DFT results

MAX-phase Mo₂GaC (+4.5% [11̄00]/[112̄0] shear strain) was studied in PBEsol, where its calculated bandgap equals 0.00 eV. In the lab, unstrained Mo2GaC (P63/mmc) shows a band gap of 0 eV (a metal, no gap). Zn₂Cd₂SSe₂Te (Amm2, no. 38) was studied in B1WC, where its calculated bandgap equals 1.27 eV. Within r2SCAN+SOC, A15 V₃Sn (Pm3̄n, no. 223) (uniaxially strained by -1.2% along [111]) is found to have a calculated bandgap of 0.00 eV. Measurements on unstrained V3Sn (Pm-3n) find a band gap of 0 eV (a metal, no gap). Within PBEsol, SnPtO₄ (P2/m, no. 10) is found to have a calculated bandgap of 0.46 eV.